Computed values

Ge2HfV2Zr in P4mm, #99
functional: HSE12
electronic DOS in a window of about ±0.4 eV centered on the Fermi energy: 0.297 states/eV per atom
energy of mixing ΔE_mix (reference states: HfVGe and ZrVGe, both in space group P4/nmm): -0.006 meV/atom

Mo2PtReS8 in P-6m2, #187
functional: rVV10
electronic DOS in a window of about ±0.4 eV centered on the Fermi energy: 0.480 states/eV per atom
spin polarization P close to the Fermi level: 8.72 %
G_VRH: 21.72 GPa
Hill Young's modulus EH: 56.79 GPa
C11: 125.2 GPa
C12: 64.82 GPa

As2PSc6Se3 in C2/m, #12
functional: r2SCAN+D3(BJ)
electronic DOS in a window of about ±0.4 eV centered on the Fermi energy: 0.391 states/eV per atom

HfNi4Ti in F-43m, #216
functional: HSE06
electronic DOS in a window of about ±0.4 eV centered on the Fermi energy: 0.588 states/eV per atom

LuScHfC2 in Imm2
functional: HSE06
electronic DOS in a window of about ±0.4 eV centered on the Fermi energy: 0.226 states/eV per atom
maximum phonon frequency at Γ (simulation cell): 636.6 1/cm
energy of mixing ΔE_mix (reference states: Sc2HfC2 and Lu2HfC2, both in space group Immm): 15.71 meV/atom

W3VSe4Te4 in Pmm2
functional: HSEsol
electronic DOS in a window of about ±0.4 eV centered on the Fermi energy: 0.179 states/eV per atom

Ca8GeP2Sn in I4/mmm, #139
functional: HSE06
electronic DOS in a window of about ±0.4 eV centered on the Fermi energy: 0.332 states/eV per atom

PtPb in P63/mmc
functional: HSE06
electronic DOS in a window of about ±0.4 eV centered on the Fermi energy: 0.385 states/eV per atom
maximum phonon frequency at Γ (simulation cell): 169.3 1/cm

HfTa5N6 in P-6m2, on the lattice of HfZr5N6
functional: HSE06
electronic DOS in a window of about ±0.4 eV centered on the Fermi energy: 0.209 states/eV per atom

Ag4CeLaY6 in I4/mmm, #139
functional: LDA
remark: doubtful: the average over energy may be far from the value at the Fermi level itself, and can even change the other way
electronic DOS in a window of about ±0.4 eV centered on the Fermi energy: 1.457 states/eV per atom

CoNi3Ta2 in R-3m, #166
functional: mBEEF
electronic DOS in a window of about ±0.4 eV centered on the Fermi energy: 1.081 states/eV per atom

Al4CuRh in P4/mcc, #124
functional: rev-vdW-DF2
electronic DOS in a window of about ±0.4 eV centered on the Fermi energy: 0.405 states/eV per atom

CrV3 in Fm-3m, #225
functional: vdW-DF3-opt2
electronic DOS in a window of about ±0.4 eV centered on the Fermi energy: 1.378 states/eV per atom
mixing enthalpy (reference states: V and Cr, both in space group Im-3m): -34.22 meV/atom

AsFe8Sb3 in I4mm, #107
functional: HSE06
electronic DOS in a window of about ±0.4 eV centered on the Fermi energy: 0.348 states/eV per atom
spin polarization P close to the Fermi level: -26.84 %
max. atomic spin moment ms: 3.215 μ_B
energy of mixing ΔE_mix (reference states: Fe2As and Fe2Sb, both in space group P4/nmm): 21.69 meV/atom

HfIn2Li2Zn in I4mm, #107
functional: OFR2
electronic DOS in a window of about ±0.4 eV centered on the Fermi energy: 0.358 states/eV per atom

Cu4W in C2/m, #12
functional: r2SCAN+rVV10
electronic DOS in a window of about ±0.4 eV centered on the Fermi energy: 0.426 states/eV per atom

MnO4V2 in Fd-3m, #227, in the unit cell of ZnV2O4
functional: TASK
electronic DOS in a window of about ±0.4 eV centered on the Fermi energy: 0.618 states/eV per atom
spin polarization P close to the Fermi level: 100 %
max. atomic spin moment ms: 4.515 μ_B
experiment: MnO4V2 (Fd-3m): ordered moment 4.2 μB (for Mn, roughly, at 5 K, by neutron diffraction, on a powder)

MnP2RuY in I-4m2, #119
functional: PBEsol
electronic DOS in a window of about ±0.4 eV centered on the Fermi energy: 0.621 states/eV per atom
maximum phonon frequency at Γ (simulation cell): 453.9 1/cm

As2Ga in Pa-3, #205
functional: LDA
remark: doubtful
electronic DOS in a window of about ±0.4 eV centered on the Fermi energy: 0.532 states/eV per atom

InScTe2 in Cm, #8
functional: TM
electronic DOS in a window of about ±0.4 eV centered on the Fermi energy: 0.258 states/eV per atom

AsMg2Sb3Zn4 in Cm, #8
functional: PBEsol
electronic DOS in a window of about ±0.4 eV centered on the Fermi energy: 0.176 states/eV per atom
energy of mixing ΔE_mix (reference states: MgZn2As2 and MgZn2Sb2, both in space group P-3m1): 13.38 meV/atom

CCoN2 in R-3m, #166
functional: AM05
electronic DOS in a window of about ±0.4 eV centered on the Fermi energy: 0.547 states/eV per atom

Al3AsInN2P in Cm, #8
functional: HSE06
electronic DOS in a window of about ±0.4 eV centered on the Fermi energy: 0.076 states/eV per atom
energy of mixing ΔE_mix (reference states: In4N2PAs and Al4N2PAs, both in space group Cm): 92.52 meV/atom

CoHf4Mg in P4/mmm, #123
functional: PBEsol
electronic DOS in a window of about ±0.4 eV centered on the Fermi energy: 0.745 states/eV per atom
spin polarization P close to the Fermi level: -4.27 %
maximum phonon frequency at Γ (simulation cell): 245.3 1/cm
max. atomic spin moment ms: 0.409 μ_B